PET-OMat-S (machine-learned potential) run on VNb2Hf2C5 (space group No. 160), W_V center, substituted fraction x = 1/4 finished: substitution energy E_sub = 0.63 eV
HISS run on Pt2Co (space group No. 139), (100) slab, 5.4-Å-thick slab finished: calculated band gap Eg = 0.00 eV
PBEsol+U+SOC run on GdRu2B2 (space group Fddd) finished: density of states within about 0.2 eV of the Fermi energy = 0.396 states/eV per atom, largest single-site spin moment (m_max) = 6.864 μ_B, max. abs. orbital moment on a single atom = 0.002 μ_B
DFT (r2SCAN) run on Sc2Zr3Zn2 (space group R3m), (11-20) surface, 9.5 Å film (remark: doubtful: the average over energy may be far from the value at the Fermi level itself, and can even change the other way) finished: density of states within about 0.2 eV of the Fermi energy = 0.982 states/eV per atom
PBE0 run on PbFCl-type DyOCl finished: calculated band gap Eg = 5.93 eV [experimental value: optical gap 5.72 eV (tetragonal PbFCl-type, powder, diffuse reflectance spectroscopy)]
r2SCAN+rVV10 run on NiKCsC4N4 (space group No. 15), neutral Vac_K center, 44-atom host supercell, chemical potentials taken from the elemental phases (remark: doubtful: it includes the strain energy of another functional's geometry) finished: defect formation enthalpy ΔHf = 4.98 eV
HSEsol run on Ga4HgAs4S (space group No. 160), (11-20) slab, 4.0-Å-thick slab (remark: doubtful: the cells may differ in a second way, such as a distortion that only some of them made, so their differences needn't come from the stated change) finished: calculated band gap Eg = 2.24 eV
HLE17 run on Al5In3N8 (space group No. 8), Pb_Al center (site 4 of 5), substituted fraction x = 1/10 (remark: doubtful: the moment doesn't fit the electron count, so bands are partly filled on this k-mesh) finished: cell spin magnetic moment = 0.883 μ_B, largest single-site spin moment (m_max) = 0.214 μ_B
hybrid DFT (HSE06) run on Ga2AlNP2 (space group Cm), neutral P vacancy (site 3 of 4), 36-atom cell, from the pure elements (remark: doubtful: it includes the strain energy of another functional's geometry) finished: defect formation enthalpy ΔHf = 1.36 eV
DFT (PBEsol) run on NiCo2W (space group No. 139) finished: bulk modulus B = 296 GPa
optPBE-vdW run on Pd2Ge3 (space group No. 62), (001) slab, 9.5-Å-thick slab (remark: doubtful: it includes the strain energy of another functional's geometry) finished: specific surface energy = 1.14 J m-2
DFT-LDA run on NiRu2Mo3 (space group No. 187), (11-20) slab, 4.1-Å-thick slab (remark: doubtful: it includes the strain energy of another functional's geometry) finished: specific surface energy = 3.22 J m-2
TM run on CuCoSr2P2 (space group No. 187) finished: density of states within about 0.4 eV of the Fermi energy = 0.584 states/eV per atom, electron spin polarization in an energy window around EF = -45.17 %, largest single-site spin moment (m_max) = 0.936 μ_B
r2SCAN+rVV10 run on AuIrTi (space group No. 12), Ag_Ir center, substituted fraction x = 1/12 finished: substitution energy E_sub = 0.98 eV
r2SCAN+SOC run on Zn2Pt2Ba (space group No. 139), neutral H_i center, cell size N_atoms = 25 finished: density of states within about 0.4 eV of the Fermi energy = 0.356 states/eV per atom
hybrid DFT (HSE06) run on W2BiAgO8 (space group No. 12) finished: calculated widest DOS gap near the Fermi level EF = 3.780 eV, calculated occupied-unoccupied gap = 3.780 eV
DFT (r2SCAN) run on Al2Y4La (space group No. 166) finished: a-axis length = 5.396 Å, c-axis length = 23.69 Å, D_calc = 4.573 g/cm³, avg. NN distance rNN = 3.101 Å, closest atom–atom distance = 2.983 Å
MACE-MPA-0 (machine-learned potential) run on Al2NbHf3C2 (space group No. 156), (11-20) slab, 8.0-Å-thick slab finished: specific surface energy = 2.08 J m-2
DFT-LDA run on Zr3HfO8 (space group No. 121), neutral Li_i center, cell size N_atoms = 24 (remark: doubtful: the moment doesn't fit the electron count, so bands are partly filled on this k-mesh) finished: cell spin magnetic moment = 0.796 μ_B, largest single-site spin moment (m_max) = 0.095 μ_B
DFT-LDA run on K2SnSe3 (space group P-1), neutral Sn vacancy, 36-atom cell, from the pure elements (remark: doubtful: it includes the strain energy of another functional's geometry) finished: defect formation enthalpy ΔHf = 2.08 eV
PET-OMAD-S (machine-learned potential) run on WNbTa2C4 (space group No. 160) finished: elastic stiffness coefficient c44 = 193.2 GPa, isotropic Poisson ratio (VRH) = 0.294, longitudinal sound velocity vl (polycrystalline) = 6.203 km s⁻¹, S-wave velocity of the polycrystalline material = 3.350 km s⁻¹, ΘD (elastic) = 503.7 K
DFT (PBEsol) run on RhTi2 (space group No. 63), (001) slab, 8.7-Å-thick slab finished: density of states within about 0.2 eV of the Fermi energy = 1.149 states/eV per atom
DFT (r2SCAN) run on NiTiC (space group No. 189), neutral Vac_Ni center, cell size N_atoms = 27 (remark: doubtful: the average over energy may be far from the value at the Fermi level itself, and can even change the other way) finished: density of states within about 0.4 eV of the Fermi energy = 0.453 states/eV per atom
DFT (r2SCAN) run on Sn2Pd4Ca (space group No. 140), Li_Pd center, substituted fraction x = 1/16 finished: a-axis length = 8.022 Å, c-axis length = 8.508 Å, avg. dopant–NN distance (11 neighbors) = 2.866 Å, atomic volume change ΔΩ/Ω0 = -0.143 %